[DFT (PBEsol)] 9R-barium ruthenate (R-3m, no. 166) (remark: without LO-TO splitting): top zone-centre optical mode = 672 cm-1; vs lab value: highest zone-centre phonon = 625 cm⁻¹ (9-layer polytype, single crystal, 300 K, Raman scattering)
[DFT (r2SCAN)] minium (red lead): unit-cell parameter a = 8.902 Å, unit cell dimension c = 6.631 Å; vs lab value: a = 8.815, c = 6.565 Å (minium)
[r²SCAN-L] 211 MAX phase Ta2AlC: E_f = -0.54 eV per atom
[r²SCAN+D4] CsCl-type LuPd: E_f = -0.93 eV per atom